First-principles data

| Compound | Space group | Case | Functional | Result | measured |
|---|---|---|---|---|---|
| sulvanite Cu3NbS4 | P-43m | on the r2SCAN structure | LC-ωPBE | computed band-gap energy 7.36 eV | - |
| rock-salt YSb | Fm-3m | - | PBEsol, Reuss's bound at 300 K, on the crystal relaxed again in that | bulk modulus K 63 GPa | bulk modulus 58 GPa (synchrotron powder X-ray diffraction under pressure) |
| BeAlSiO4(OH) | P21/c | - | r²SCANh | bulk modulus K 161 GPa | bulk modulus 159 GPa (euclase, single crystal, isothermal, pressure derivative assumed 4, static compression) |
| LiAlSi2O6 | C2/c | - | PBE | isotropic shear modulus 74.0 GPa; effective isotropic Young modulus Y 186 GPa; isotropic transverse contraction ratio 0.260; elastic stiffness constant C11 201 GPa; elastic stiffness constant C12 82.6 GPa; elastic stiffness constant C13 98.0 GPa | shear modulus 72 GPa (spodumene, single crystal, 298 K, isotropic average), Poisson's ratio 0.26 (spodumene, isotropic Voigt-Reuss-Hill average from single-crystal elastic constants); LiAlSi2O6 (keatite type, P41212): Young's modulus 118 GPa (ceramic) |